DFT results

Compound & Symmetry & Case & Method & Result & experimental value \\
\hline
Pt$_2$NiAl$_3$ & P$\bar{4}$m2, tetragonal & 12 GPa & DFT (r2SCAN) & cell parameter a 3.965 Å; c 5.860 Å; crystal density 9.552 g/cm³; nearest-neighbor distance averaged over all atoms 2.464 Å; distance from nickel to the closest atom in its first coordination shell 2.468 Å; longest Ni–neighbour distance in the first coordination sphere 2.468 Å & - \\
NaH$_6$PO$_6$ & P2$_1$2$_1$2$_1$, orthorhombic & 2.5 GPa & DFT (r2SCAN) & cell parameter a 6.163 Å; unit-cell edge length b 7.015 Å; crystal density 2.130 g/cm³; nearest-neighbor distance averaged over all atoms 1.192 Å; distance from sodium to the closest atom in its first coordination shell 2.274 Å; longest Na–neighbour distance in the first coordination sphere 2.384 Å & NaH6PO6 (P212121) at ambient pressure: density 1.91 g/cm³ (given as specific gravity); NaH6PO6 (P212121): a = 6.606, b = 7.275, c = 11.384 Å (diffraction, on the paper's own axes) \\
LaCrCl$_2$F$_4$ & I4/mmm, tetragonal & +1% biaxial strain parallel to (001) & DFT (PBEsol) & cell parameter a 5.986 Å; c 10.18 Å; crystal density 3.076 g/cm³; nearest-neighbor distance averaged over all atoms 2.067 Å; distance from chlorine to the closest atom in its first coordination shell 2.314 Å; longest Cl–neighbour distance in the first coordination sphere 2.314 Å & - \\
C$_6$H$_{18}$N$_8$O$_6$S$_2$ & P$\bar{1}$, triclinic & -2.4% biaxial strain parallel to (001) & HSE06+D3 & cell parameter a 6.831 Å; unit-cell edge length b 6.991 Å; c 7.887 Å; crystal density 1.705 g/cm³; nearest-neighbor distance averaged over all atoms 1.108 Å; distance from nitrogen to the closest atom in its first coordination shell 1.011 Å & - \\
Y$_3$ZrIr$_2$Rh$_2$ & P4mm, tetragonal & - & DFT (r2SCAN) & cell parameter a 3.349 Å; c 13.89 Å; crystal density 10.11 g/cm³; nearest-neighbor distance averaged over all atoms 2.888 Å & - \\
Fe6PtPd & Fm-3m & - & DFT (PBEsol) & cell parameter a 7.341 Å; crystal density 10.69 g/cm³; nearest-neighbor distance averaged over all atoms 2.595 Å; distance from palladium to the closest atom in its first coordination shell 2.595 Å; longest Pd–neighbour distance in the first coordination sphere 2.595 Å & - \\
CaAgSb & Pnma & +1.5% biaxial strain in the (001) plane & hybrid DFT (HSE06) & cell parameter a 7.842 Å; unit-cell edge length b 4.671 Å; c 8.390 Å; crystal density 5.829 g/cm³; nearest-neighbor distance averaged over all atoms 2.974 Å; distance from antimony to the closest atom in its first coordination shell 2.858 Å & CaAgSb (Pnma): a = 7.71, b = 4.598, c = 8.38 Å (powder XRD, on the paper's own axes) \\
mitrofanovite Pt3Te4 & R-3m & at 1 GPa & DFT (r2SCAN) & cell parameter a 4.000 Å; c 36.19 Å; crystal density 10.88 g/cm³; nearest-neighbor distance averaged over all atoms 2.644 Å & Pt3Te4 (trigonal layered mitrofanovite, R-3m) at ambient pressure: a = 3.99, c = 35.4 Å (single crystal, hexagonal setting, synchrotron X-ray diffraction) \\
W$_4$Cr$_9$ & R$\bar{3}$m, rhombohedral & -2.4% biaxial strain parallel to (0001) & DFT (r2SCAN) & cell parameter a 4.608 Å; c 26.50 Å; crystal density 12.30 g/cm³; nearest-neighbor distance averaged over all atoms 2.417 Å; distance from tungsten to the closest atom in its first coordination shell 2.660 Å; longest W–neighbour distance in the first coordination sphere 2.898 Å & - \\
PdNb$_2$S$_6$ & C2/m, monoclinic & - & r2SCAN+D3(BJ) & cell parameter a 11.80 Å; unit-cell edge length b 3.276 Å; c 9.938 Å; crystal density 4.642 g/cm³; nearest-neighbor distance averaged over all atoms 2.399 Å; ∠(a, c) of the conventional cell 115.5 degrees & - \\
Fe$_4$Pt$_5$Ni & P4/mmm, tetragonal & 1.5 GPa & DFT (r2SCAN) & cell parameter a 2.721 Å; c 18.46 Å; crystal density 15.28 g/cm³; nearest-neighbor distance averaged over all atoms 2.662 Å; distance from platinum to the closest atom in its first coordination shell 2.635 Å; longest Pt–neighbour distance in the first coordination sphere 2.721 Å & - \\
AgPbSeF & P4/nmm, tetragonal & -2% biaxial strain parallel to (001) & hybrid DFT (HSE06) & cell parameter a 4.064 Å; c 9.735 Å; crystal density 8.534 g/cm³; nearest-neighbor distance averaged over all atoms 2.660 Å; distance from fluorine to the closest atom in its first coordination shell 2.544 Å; longest F–neighbour distance in the first coordination sphere 2.544 Å & - \\